First-principles data

| Formula | Symmetry | System | experiment | Method | Remark | Atomic volume [Å³ per atom] |
|---|---|---|---|---|---|---|
| BaSrZnAs₂ | Cmc2₁, #36 | - | - | DFT-r2SCAN | - | 28.9 |
| YRhPtPd | Pmmm, #47 | - | - | DFT-PBEsol | - | 16.4 |
| Pb₃CdTe₄ | Cmmm, #65 | - | - | GFN1-xTB (tight binding) | - | 29.8 |
| α-SnS | Pnma | at 4.5 GPa | SnS (Pnma) at ambient pressure: volume 24.19 Å³/atom (diffraction) | PET-OMAD-S (machine-learned potential) | - | 21.3 |
| Ca₂O₂Cl₃ | C2/m, #12 | - | - | SevenNet-l3i5 (machine-learned potential) | - | 23.4 |
| In₄GaP₃Sb₂ | R3m, #160 | - | - | DFT-PBEsol | - | 27.8 |
| SrMgO2 | R-3m | - | - | DFT-r2SCAN | - | 13.0 |
| Ba₂CdTeO₆ | R3̄, #148 | +3.6% (0001) biaxial strain | - | SevenNet-0+D3(BJ) (machine-learned potential) | - | 15.6 |
| RhCu | Pm3̄m, #221 | - | - | DFT-r2SCAN | - | 12.8 |
| LaYRu₂Co₂B₄ | C222, #21 | - | - | DFT-HSE06 | - | 13.9 |
| Rb₂K₂OBr₂ | I4/mmm, #139 | - | - | BLYP+D3 | - | 36.1 |
| Ru2Co2Ni | P2/m | - | - | HSEsol | doubtful: the cell isn't fully relaxed | 12.3 |
| CaPtSe6 | P-1 | - | - | DFT-r2SCAN | - | 29.9 |
| Pd₃Ge₂ | P3̄m1, #164 | - | - | GAM | - | 17.0 |
| HfTa₂S₅Se | P3m1, #156 | - | - | optPBE-vdW | - | 21.7 |
| IrCuAl₂ | Cmme, #67 | - | - | DFT (LDA) | - | 12.9 |